{"compound": "barium lanthanum telluride BaLa3Te4", "space_group": "Cmmm", "method": "r2SCAN+rVV10", "mean atomic volume [Å³/atom]": 36}
{"compound": "LaAgOTe", "space_group": "P4/nmm", "method": "DFT-r2SCAN", "mean atomic volume [Å³/atom]": 22}
{"compound": "CaHgO2", "space_group": "R-3m", "method": "DFT-r2SCAN", "mean atomic volume [Å³/atom]": 17}
{"compound": "intermetallic BaIn2", "space_group": "Imma", "method": "DFT-r2SCAN", "mean atomic volume [Å³/atom]": 33}
{"compound": "SrLa2Te4", "space_group": "I-42d", "method": "r2SCAN+rVV10", "mean atomic volume [Å³/atom]": 33}
{"compound": "scandium nickel arsenide ScNi4As2", "space_group": "P42/mnm", "method": "DFT-r2SCAN", "mean atomic volume [Å³/atom]": 13}
{"compound": "Ti2CS MAX phase", "method": "DFT-r2SCAN", "mean atomic volume [Å³/atom]": 12, "experimental value": "volume = 12.49 Å³/atom (diffraction)"}
{"compound": "Cu2CdGeSe2S2", "space_group": "C2", "method": "r2SCAN+rVV10", "mean atomic volume [Å³/atom]": 21}
{"compound": "LaAsO4", "space_group": "I41/a", "method": "r2SCANh", "mean atomic volume [Å³/atom]": 13}
{"compound": "cadmium zinc selenide CdZn4Se5", "space_group": "I-4", "method": "r2SCAN+rVV10", "mean atomic volume [Å³/atom]": 23}
{"compound": "lithium hafnium selenide LiHfSe2", "space_group": "P-3m1", "method": "r2SCAN+rVV10", "mean atomic volume [Å³/atom]": 19}
{"compound": "magnesium scandium telluride MgSc2Te4", "space_group": "C2/m", "method": "DFT-HSE06", "mean atomic volume [Å³/atom]": 29}
{"compound": "Ag2GaBO4", "space_group": "Pc", "method": "r2SCAN+rVV10", "mean atomic volume [Å³/atom]": 11}
{"compound": "MgCd4Se5", "space_group": "P3m1", "method": "DFT-HSE06", "mean atomic volume [Å³/atom]": 28}
{"compound": "AgCdInPo3", "space_group": "Cm", "method": "r2SCAN+rVV10", "mean atomic volume [Å³/atom]": 37}
{"compound": "La2Si3", "space_group": "Imm2", "method": "r2SCAN+rVV10", "mean atomic volume [Å³/atom]": 25}
{"compound": "Sc3Co2In4", "space_group": "P-6", "method": "r2SCAN+rVV10", "mean atomic volume [Å³/atom]": 19}
{"compound": "BaMn2Sb2", "space_group": "I4/mmm", "method": "DFT-r2SCAN", "mean atomic volume [Å³/atom]": 28}
{"compound": "strontium cadmium chloride SrCdCl4", "space_group": "I41/a", "method": "DFT-r2SCAN", "mean atomic volume [Å³/atom]": 27}
{"compound": "Li2SrSiTe4", "space_group": "I-42m", "method": "DFT-r2SCAN", "mean atomic volume [Å³/atom]": 30}
{"compound": "calcium zinc oxide CaZnO2", "space_group": "R-3m", "method": "DFT-HSE06", "mean atomic volume [Å³/atom]": 12}
{"compound": "intermetallic LiBa2Pd", "space_group": "R3m", "method": "r2SCAN+rVV10", "mean atomic volume [Å³/atom]": 37}
{"compound": "ErNi2Si2", "space_group": "I4/mmm", "method": "DFT-r2SCAN", "mean atomic volume [Å³/atom]": 14, "experimental value": "volume = 14.84 Å³/atom (295 K, diffraction)"}
{"compound": "LuZnAsO", "space_group": "P4/nmm", "method": "DFT-r2SCAN", "mean atomic volume [Å³/atom]": 17}